Simulation summary

formula, space group, system, measured, method, remark, result
calcium thorium sulfide Ca₂ThS₄, #65, -4.5% uniaxial strain along [001], -, DFT-PBEsol, -, static dielectric constant 11.9
ordered MgAs₀.₅P₁.₅, #5, -, -, DFT-PBEsol, -, volume 21.7 Å³/atom
ScAlN2, Pmc21, +0.75% uniaxial strain along [010], -, DD-r2SCANH, -, calculated smallest direct gap 3.703 eV
CsRbLiAlH₆, #156, -, -, PET-OMat-S (machine-learned potential), -, formation energy -0.30 eV/atom
Nb-Cr-Zn compound Nb₂CrZn, #123, -, -, r2SCAN+rVV10, -, volume 15.3 Å³/atom
Nb-Ni-Ga compound NbNi₄Ga, #12, +2% biaxial strain in the (010) plane, -, hybrid DFT (HSE06), doubtful: it relaxed to a cell whose proportions differ from the given one's by over 8%, "density of states within about 0.2 eV of the Fermi level 0.440 states/eV per atom; energy relative to the unstrained cell 3.552 meV/atom; mean in-plane stress, positive in tension 2.142 GPa"
ordered Mg₀.₇₅Cd₀.₂₅Te, #115, -, "Mg0.75Cd0.25Te (alloy, F-43m): band gap 2.8 eV (film)", hybrid DFT (HSE06), -, calculated band gap 2.71 eV
indium oxide In₂O₃, #12, -, "In2O3 (cubic bixbyite, Ia-3): highest zone-centre phonon 636.2 cm⁻¹ (single crystal, 10 K, Raman spectroscopy)", DFT (r2SCAN), without LO-TO splitting, highest zone-center phonon frequency 643 cm-1
Mo-Cu compound Mo₇Cu, #123, -, -, mBEEF, -, density of states within about 0.2 eV of the Fermi level 0.887 states/eV per atom
ordered In₀.₅Ga₀.₅Se, #156, at 1.5 GPa, -, r2SCAN+D4, -, calculated smallest direct gap 0.891 eV
ordered GaP₀.₄As₀.₄Sb₀.₂, #119, -, -, DFT-PBEsol, -, elastic constant C13 50.54 GPa; elastic constant C33 110.4 GPa; elastic constant C44 53.18 GPa; Poisson's ratio (Hill average) 0.247; Vickers hardness (empirical estimate) 6.507 GPa; longitudinal speed of sound in a polycrystal 5.066 km/s
Cd5Se2Te3, I-4m2, -, -, PET-OMAD-S (machine-learned potential), -, formation energy -0.44 eV/atom
ordered PbS₀.₆Se₀.₄, #71, -, -, MACE-MPA-0 (machine-learned potential), -, shear modulus (Hill average) 23.19 GPa; Young's modulus (Hill average) 59.79 GPa; Poisson's ratio (Hill average) 0.289; longitudinal speed of sound in a polycrystal 3.222 km/s; transverse speed of sound in a polycrystal 1.756 km/s; elastic Debye temperature 190.9 K
Ca-La-Cu-Ga compound CaLaCuGa, #216, -, -, DFT (r2SCAN), -, phonon-limited resistivity at 300 K 46.4 μΩ cm
Rh-Pd compound RhPd, #141, -, -, hybrid DFT (HSE06), -, calculated band gap 0.00 eV
potassium palladium oxide K₂PdO₂, #36, -, -, MS-B86bl, doubtful, mean electron effective mass 2.21 m_e
indium cadmium fluoride In₂CdF₄, #139, +1.2% biaxial strain in the (001) plane, -, r2SCAN+rVV10, -, strain normal to the (001) plane -1.051 %
ordered TaSi₀.₅Ge₁.₅, #156, -, -, optB88-vdW, -, lowest optical phonon at the zone centre (negative if imaginary) -32.51 cm⁻¹
Bi₂SeO₆, #68, -, -, DFT (r2SCAN), -, calculated band gap 2.74 eV
potassium tin bromide KSnBr₃, #161, -, -, DFT (r2SCAN), -, bulk modulus 7 GPa
magnesium bismuth oxide Mg₂Bi₂O₇, #12, -, -, MACE-MPA-0 (machine-learned potential), -, lowest optical phonon at the zone centre (negative if imaginary) -88.69 cm⁻¹
δ-AuSn, #194, -, volume 22.35 Å³/atom (diffraction), MACE-MPA-0 (machine-learned potential), -, volume 23.8 Å³/atom
sodium gallium tin oxide NaGaSnO₄, #82, -, -, MS1, -, calculated smallest direct gap 2.719 eV
Ca₂TaNO₃, #63, on the lattice of Sr2TaNO3, -, SevenNet-0 (machine-learned potential), -, lowest optical phonon at the zone centre (negative if imaginary) -146.1 cm⁻¹
AuSnAs, R3m, -, -, HLE16, -, mean electron effective mass 0.06 m_e
magnesium lead tin telluride MgPbSn₂Te₄, #10, +3% biaxial strain in the (001) plane, -, SCAN, -, "energy relative to the unstrained cell 11.02 meV/atom; mean in-plane stress, positive in tension 1.841 GPa"
SrSiO3, Pm-3m, -, "SrSiO3 (monoclinic): refractive index 1.637 (at 589 nm, larger of two listed indices)", r2SCAN+D4, -, lowest optical phonon at the zone centre (negative if imaginary) 257.7 cm⁻¹; mean electronic relative permittivity 3.666; long-wavelength refractive index (mean over directions) 1.915; birefringence (extraordinary less ordinary index) 0.000
Zr2Au, I4/mcm, -, -, DFT (r2SCAN), -, lattice constant a 6.797 Å; lattice constant c 5.508 Å; density 9.904 g/cm³; mean distance to the nearest neighbour 2.864 Å
lithium cadmium gallium sulfide LiCd₂GaS₄, #121, -1.5% biaxial strain in the (001) plane, -, HSE03, -, volume 22.6 Å³/atom
GaAl2B2Sb5, R3m, -, -, PET-MAD-S 1.6 (machine-learned potential), -, shear modulus (Hill average) 38.69 GPa; Young's modulus (Hill average) 96.42 GPa; elastic constant C11 114.0 GPa; elastic constant C12 34.09 GPa; elastic constant C13 32.41 GPa; elastic constant C33 147.0 GPa
BeAg₂GeO₄, #82, -, -, HISS+SOC, -, mean electron effective mass 0.38 m_e
zinc hafnium oxide ZnHfO₃, #148, -, -, HSE06+BSE, -, refractive index at 589 nm with excitons 2.175